First-principles data

* Bi₂LaLi₃ (P-3m1), (0001) plane strained biaxially by +2%: r2SCAN+D3(BJ)-ATM (remark: without LO-TO splitting) ω_max(Γ) 334 cm⁻¹
* InSb, under uniaxial strain of +2% in the [001] direction: optB88-vdW (remark: without LO-TO splitting) ω_max(Γ) 168 cm⁻¹ [measured: unstrained InSb (zinc blende, F-43m): highest zone-centre phonon = 180 cm⁻¹ (Raman spectroscopy)]